Ta2WSnSe8 [P3m1] by HSE06 hybrid DFT (remark: doubtful: it includes the strain energy of another functional's geometry) -> formation energy from the elements -0.58 eV/atom
Ba2LaRuO6 [P-1], -0.5% biaxial strain in the (100) plane by DFT (PBEsol) (remark: not the ground state) -> maximum site-projected spin moment 1.664 μ_B, E_strain 0.392 meV per atom, average in-plane normal stress (+ tensile, − compressive) -0.810 GPa [lab value: unstrained Ba2LaRuO6 (P-1): ordered moment 1.96 μB (powder, for Ru, neutron diffraction)]
BaAgN2 [P4/mmm] by SevenNet-l3i5 (machine-learned potential) -> mean atomic volume 18.6 Å³ per atom
Ba2CaNbO6 [C2/m] by DFT (PBEsol) (remark: without LO-TO splitting) -> highest optical phonon frequency at Γ 737 cm^-1
YAuZnAl2 [I4mm] by HSE06 hybrid DFT -> softest optical mode frequency at q = 0 (negative if unstable) 87.42 cm^-1
Ti3Mo2 [R-3m] by BEEF-vdW -> formation energy from the elements -0.11 eV/atom
FeIrSi8 [Cmmm] by r2SCAN meta-GGA -> density of states N(E) averaged over approximately EF ± 0.2 eV 0.240 states/eV per atom, Hill-averaged shear modulus GH 85.69 GPa, Young's modulus (Voigt–Reuss–Hill average) 216.0 GPa, ν_VRH 0.260, aggregate compressional wave velocity VP 7.112 km/s, vt (polycrystal) 4.048 km/s
Bi2Te3-type indium(III) telluride [R-3m], +2.4% uniaxial deformation along [0001] by r2SCAN+D3(BJ) -> mean atomic volume 31.4 Å³ per atom [lab value: unstrained In2Te3 (F-43m): volume 35.18 Å³/atom (diffraction)]
WRh3 [P6_3/mmc] by LAK (remark: doubtful: it includes the strain energy of another functional's geometry) -> formation energy from the elements -0.18 eV/atom
Sb2Se3 [P21/m] by LAK -> formation energy from the elements -0.18 eV/atom [lab value: Sb2Se3 (orthorhombic, Pnma): formation enthalpy -127 kJ/mol]
Cu4SSeTe2 [P3m1] by r2SCAN+rVV10+SOC -> density of states N(E) averaged over approximately EF ± 0.2 eV 0.721 states/eV per atom
ordered NbSe0.5S0.5 [Pmm2] by r2SCAN meta-GGA -> mean atomic volume 16.8 Å³ per atom
γ-TaNO, -0.8% biaxial strain parallel to (001) by r2SCAN meta-GGA -> a 12.96 Å, length of lattice vector b 3.826 Å, c 6.748 Å, D_calc 8.783 g/cm³, average nearest-neighbor distance 1.937 Å, shortest Ta–neighbor distance in the first coordination shell 1.902 Å [lab value: TaNO (C2/m): a = 12.931, b = 3.874, c = 6.698 Å (powder X-ray diffraction, on the paper's own axes)]
Cu4AgAl5 [P4/mmm] by r2SCAN+rVV10 -> density of states N(E) averaged over approximately EF ± 0.2 eV 0.300 states/eV per atom
MgZn4SSe4 [R3m] by DFT-LDA -> formation energy from the elements -0.81 eV/atom
B4P3Sb [Amm2], +0.75% uniaxial deformation along [001] by DFT (PBEsol) -> mean atomic volume 13.1 Å³ per atom
Mg2ZnC3N6 [C2/m] by DFT-LDA (remark: doubtful: it includes the strain energy of another functional's geometry) -> alloy formation enthalpy from the R-3m parent compounds MgCN2 and ZnCN2 1.412 meV per atom
NbNi3 [Fmmm] by DFT (PBEsol) -> vt (polycrystal) 3.250 km/s, Debye temperature from elastic constants 474.5 K
Mn2AlGe [I4mm], -1% uniaxial deformation along [110] by HSEsol -> mean Fermi velocity ⟨vF⟩ 3.609 10⁵ m/s, E_strain 1.274 meV per atom, applied uniaxial stress (σ > 0 for tension) -3.132 GPa
BN (boron nitride) [Fmm2], +3% shear, axes [100] and [010] by r2SCAN+rVV10 -> average nearest-neighbor distance 1.443 Å, shortest N–neighbor distance in the first coordination shell 1.443 Å, d_max from N to its first coordination shell 1.444 Å
HfAlC2 [P4/mmm] by WC -> density of states N(E) averaged over approximately EF ± 0.2 eV 0.587 states/eV per atom, mean Fermi velocity ⟨vF⟩ 4.503 10⁵ m/s
argutite (germanium dioxide) by DFT-LDA (remark: without LO-TO splitting) -> highest optical phonon frequency at Γ 841 cm^-1 [lab value: highest zone-centre phonon 873 cm⁻¹ (rutile-type, 300 K, micro-Raman spectroscopy)]
KSnO3 [P4mm] by r2SCAN meta-GGA -> formation energy from the elements -1.31 eV/atom
WSTe [Cm] by r2SCAN+rVV10 -> a 5.800 Å, length of lattice vector b 3.348 Å, c 13.58 Å, D_calc 8.744 g/cm³, average nearest-neighbor distance 2.523 Å, average distance from S to its 3 nearest neighbors 2.431 Å